First-principles data

Crystal  Space group  Case  Theory  Computed minimum direct band gap [eV]  measured
gallium telluride (GaTe)  -  atomically thin sheet, -1% biaxial strain in its plane  HSE06@PBE  2.757  -
trigonal Al5Ga3As8  P3m1, #156  -  PBEsol  0.849  -
2H-molybdenum ditelluride  -  -  HSE06@PBE  1.465  smallest direct gap = 1.06 eV (spectroscopic ellipsometry)
orthorhombic Ti2HfPb3O9  Cmmm, #65  -  PBE  2.136  -
trigonal Zn3S2Se  P3m1, #156  +2.4% biaxial strain in the (11-20) plane  GLLB-SC  2.136  -
Sc2GaN3  Immm  -  revPBE  1.756  -
InSbSe3  -  atomically thin sheet  RPBE  1.240  -
orthorhombic AlGaN2  Pmc21, #26  -3% uniaxial strain along [010], other dimensions held  HSE06  4.546  -
monoclinic GeSi2N4  Pm, #6  at 20 GPa  r2SCAN  4.808  -
wurtzite cadmium telluride  -  -  PBEsol  0.715  CdTe (wurtzite, P63mc): band gap = 1.53 eV (nanostructure, micro-photoluminescence)
cuprite (cuprous oxide)  -  -  PBE  0.610  band gap = 2.17 eV (cubic, 298 K)
tetragonal SnSi2Ge3  I-4m2, #119  -  GW (G₀W₀@PBEsol)  0.635  -
zinc-blende SiGe  -  -  PBE  1.212  -
monoclinic Zn2Pb3SeTe4  C2/m, #12  +1.6% uniaxial strain along [100]  mBJ  0.871  -
trigonal Ga2In2S3Se  P3m1, #156  +1.5% biaxial strain in the (0001) plane  revPBE+D3(BJ)  0.673  -
gray selenium (Se)  -  +2.4% biaxial strain in the (0001) plane  PBE+D3(BJ)  0.748  unstrained Se (P3221): smallest direct gap = 1.95 eV (at an unstated temperature)
beta-silicon nitride  -  +1.2% uniaxial strain along [1-100]  HSE06@PBE  6.057  unstrained Si3N4 (c (cubic), Fd-3m): band gap = 4.8 eV
cubic hafnium oxide (HfO2)  Pa-3, #205  -  GW (G₀W₀@PBE)  5.849  HfO2 (monoclinic, P21/c): smallest direct gap = 5.61 eV (powder, 300 K, diffuse reflectance)
pyrochlore yttrium hafnate  Fd-3m, #227  -3% biaxial strain in the (001) plane, other dimensions held  PBEsol  2.869  -
hexagonal lead titanate (PbTiO3)  P63/mmc, #194  on the lattice of BaTiO3  PBEsol  2.094  -
tetragonal HfAl2BaO6  P4/mmm, #123  -  HSE06  4.063  -
B1 lead telluride  -  +0.5% uniaxial strain along [001]  PBE  0.810  unstrained PbTe (rocksalt, Fm-3m): smallest direct gap = 0.32 eV (300 K, direct)
cinnabar-type mercury telluride  -  -  HSE06  1.293  HgTe (F-43m): band gap = 0 eV (a semimetal, at an unstated temperature)
alpha-cesium lead iodide  -  -  HSE06@PBE  1.875  -
Cd4HgS5  I-4m2  -  PBEsol0  2.044  -
Sc2AlN3  I4/mmm  -2.4% biaxial strain in the (110) plane  PBE  0.318  -
rhombohedral Nb2LiNaO6  R32, #155  -  PBE  2.406  -
tetragonal Zr2SrBaO6  P4/mmm, #123  at 8 GPa  PBE0@PBE  6.149  -
trigonal AlYIn2N4  P3m1, #156  -  GW (G₀W₀@PBE)  1.214  -
trigonal TiSiC2  P3m1, #156  +1% uniaxial strain along [0001]  r2SCAN  1.247  -
tetragonal GeSiO4  I41md, #109  +2.25% uniaxial strain along [001], other dimensions held  PBEsol  2.593  -
trigonal HgZnSTe  P3m1, #156  -  HSE06  0.499  -